{"compound": "monoclinic ScTiNiSi₂", "space_group": "C2/m", "method": "r²SCAN", "volume [Å³/atom]": 14.9}
{"compound": "trigonal Na₂HfP₂", "space_group": "P3̄m1", "method": "r²SCAN", "calculated band gap [eV]": 0.41}
{"compound": "rhombohedral Zr₁₁N₁₂", "space_group": "R3̄m", "method": "r²SCAN", "formation energy [eV/atom]": -1.81}
{"compound": "cubic MgPd₄", "space_group": "P2₁3", "method": "r²SCAN", "net magnetic moment [μB/atom]": 0.00}
{"compound": "monoclinic Rb₂GeS₃", "space_group": "C2/m", "method": "r2SCAN+rVV10", "formation energy [eV/atom]": -1.12}
{"compound": "rhombohedral ZnGaPS", "space_group": "R3m", "method": "HSE", "calculated least direct gap [eV]": 2.85, "calculated band gap with spin-orbit coupling [eV]": 2.75}
{"compound": "triclinic TeClF₅ (tellurium chloropentafluoride)", "space_group": "P1", "system": "(1̄22)-oriented surface", "method": "r2SCAN+rVV10", "surface energy [J/m2]": 0.10}
{"compound": "trigonal Bi₁₃Se₂", "space_group": "P3̄m1", "method": "r2SCAN+rVV10", "net magnetic moment [μB/atom]": 0.00}
{"compound": "triclinic CrW₂Mo₂O₁₅", "space_group": "P1̄", "method": "r2SCAN+rVV10", "density [g/cm³]": 5.42, "cohesive energy [eV/atom]": 5.85}
{"compound": "monoclinic Ac₂Be₂O₅", "space_group": "C2/c", "method": "HSE", "calculated band gap [eV]": 5.82}
{"compound": "BaSi", "space_group": "Pnma", "method": "r²SCAN", "net magnetic moment [μB/atom]": 0.00}
{"compound": "triclinic BaMg₃Ga₂Ge₂O₁₀Cl₂", "space_group": "P1̄", "method": "HSE06 with spin-orbit coupling where it matters, at 300 K", "density-of-states mass of the electrons in HSE06 [mₑ]": 0.37}
{"compound": "HfNI", "space_group": "Pmmn", "method": "optB86b-vdW", "calculated band gap [eV]": 1.62}
{"compound": "monoclinic SnNbS₂", "space_group": "P2₁/c", "method": "r2SCAN+rVV10", "shear modulus [GPa]": 33, "Young's modulus [GPa]": 85}
{"compound": "Zr4Si4As2SeS", "space_group": "Amm2", "method": "r²SCAN", "bulk modulus [GPa]": 122}
{"compound": "orthorhombic W₂FeNiB₂", "space_group": "Pmn2₁", "system": "(120)-oriented surface", "method": "r²SCAN", "work function [eV]": 4.98}
{"compound": "C40 tantalum disilicide", "system": "(202̄1)-oriented surface", "method": "r²SCAN", "surface energy [J/m2]": 2.32}
{"compound": "trigonal YAgZnF₆", "space_group": "P3", "method": "r²SCAN", "volume [Å³/atom]": 11.9}
{"compound": "tetragonal NaLaTi₂Bi₂O₂", "space_group": "P4/nmm", "method": "r2SCAN+rVV10", "remark": "with spin-orbit coupling", "energy above competing phases [meV/atom]": 36}
{"compound": "rhombohedral Ta₉Pt₂C₈", "space_group": "R3̄m", "system": "(0001)-oriented surface", "method": "r²SCAN", "surface energy [J/m2]": 1.25}
{"compound": "orthorhombic YAlTe₃", "space_group": "Cmc2₁", "method": "HSE06+D3", "formation energy [eV/atom]": -1.05}
{"compound": "tetragonal Fe₂Co₄SiAs", "space_group": "P4/mmm", "system": "(112)-oriented surface", "method": "RPBE", "remark": "relaxed again to a c axis 10% longer than its try's", "adsorption energy of H by RPBE [eV]": -0.58, "adsorption energy of OH by RPBE [eV]": -0.09, "adsorption energy of H less that of OH by RPBE [eV]": -0.49}
{"compound": "orthorhombic YZrGe₂", "space_group": "Cmcm", "method": "r2SCAN+rVV10", "calculated band gap [eV]": 0.00}
{"compound": "L21 Ru₂FeSn", "method": "r²SCAN", "volume [Å³/atom]": 14.8, "experimental value": "volume = 14.91 Å³/atom (diffraction)"}